Simulation summary

Al2Si2O7 in #15 was studied in r2SCAN+SOC, where its SOC-corrected r2SCAN band gap equals 6.07 eV.
Within r2SCAN+SOC, Ba2LaVO6 in #225 is found to have a SOC-corrected r2SCAN band gap of 1.88 eV.
Ba3SrN2F2 in #8 was studied in r2SCAN+SOC, where its SOC-corrected r2SCAN band gap equals 1.45 eV.
Sr2LaPaBi4 in #10 was studied in r2SCAN+SOC, where its SOC-corrected r2SCAN band gap equals 0.13 eV.
Ba9Nb2O(CN2)N8 in #2 was studied in r2SCAN+SOC, where its SOC-corrected r2SCAN band gap equals 2.10 eV.
Within r2SCAN+SOC, half-Heusler TiCoAs in F-43m is found to have a SOC-corrected r2SCAN band gap of 1.45 eV.
TlZnAlF6 in Imma was studied in r2SCAN+SOC, where its SOC-corrected r2SCAN band gap equals 4.84 eV.
Within r2SCAN+SOC, RbKNaH3 in #11 is found to have a SOC-corrected r2SCAN band gap of 3.55 eV.
TlHg5Cl11 in #12 was studied in r2SCAN+SOC, where its SOC-corrected r2SCAN band gap equals 2.99 eV.
Within r2SCAN+SOC, Cs3GeSe3 in #15 is found to have a SOC-corrected r2SCAN band gap of 2.04 eV.
Within r2SCAN+SOC, Na2Zn(OH)4 (sodium tetrahydroxozincate(II)) in #14 is found to have a SOC-corrected r2SCAN band gap of 3.95 eV.
Within r2SCAN+SOC, RbAgCu2Br4 in #23 is found to have a SOC-corrected r2SCAN band gap of 2.06 eV.
LaBiSnO6 in #163 was studied in r2SCAN+SOC, where its SOC-corrected r2SCAN band gap equals 2.63 eV.
Within r2SCAN+SOC, Sr2NbO3N in #63 is found to have a SOC-corrected r2SCAN band gap of 0.97 eV.
Within r2SCAN+SOC, Rb2PtBr2Cl4 in #139 is found to have a SOC-corrected r2SCAN band gap of 1.51 eV.
Na4CeO4 in #12 was studied in r2SCAN+SOC, where its SOC-corrected r2SCAN band gap equals 2.48 eV.
Within r2SCAN+SOC, AuSO4 in Pbca is found to have a SOC-corrected r2SCAN band gap of 2.12 eV.
Within r2SCAN+SOC, Tl10Hg3Cl16 in #87 is found to have a SOC-corrected r2SCAN band gap of 2.68 eV.
Cs4Hg3Cl10 in #139 was studied in r2SCAN+SOC, where its SOC-corrected r2SCAN band gap equals 0.37 eV.
When Mg2Si (Fm-3m) is measured, the band gap is 0.77 eV (antifluorite, 0 K). antifluorite magnesium silicide was studied in r2SCAN+SOC, where its SOC-corrected r2SCAN band gap equals 0.43 eV.
Within r2SCAN+SOC, Rb2UO2Cl4·2H2O in P-1 is found to have a SOC-corrected r2SCAN band gap of 2.34 eV.
CdH2P2O7 in #15 was studied in r2SCAN+SOC, where its SOC-corrected r2SCAN band gap equals 5.28 eV.
Within r2SCAN+SOC, FrGaSeS in #2 is found to have a SOC-corrected r2SCAN band gap of 3.10 eV.
Within r2SCAN+SOC, CsNpF8 in #129 is found to have a SOC-corrected r2SCAN band gap of 1.51 eV.
Within r2SCAN+SOC, Ca4HfN4 in #2 is found to have a SOC-corrected r2SCAN band gap of 1.63 eV.
When Hf3N4 (I-43d) is measured, the band gap is 1.8 eV (at an unstated temperature, by x-ray absorption and emission). Within r2SCAN+SOC, Hf3N4 in R-3m is found to have a SOC-corrected r2SCAN band gap of 1.45 eV.
Within r2SCAN+SOC, C10H15N3O5 in #4 is found to have a SOC-corrected r2SCAN band gap of 3.86 eV.
TlSr2TaO6 in #14 was studied in r2SCAN+SOC, where its SOC-corrected r2SCAN band gap equals 2.75 eV.
Within r2SCAN+SOC, C3H9Br3P2 in #14 is found to have a SOC-corrected r2SCAN band gap of 2.79 eV.
SrGa2B2O7 in #63 was studied in r2SCAN+SOC, where its SOC-corrected r2SCAN band gap equals 4.85 eV.
Within r2SCAN+SOC, PbCeAg2Br8 in #2 is found to have a SOC-corrected r2SCAN band gap of 0.34 eV.
Within r2SCAN+SOC, CsScTeSe in #160 is found to have a SOC-corrected r2SCAN band gap of 0.94 eV.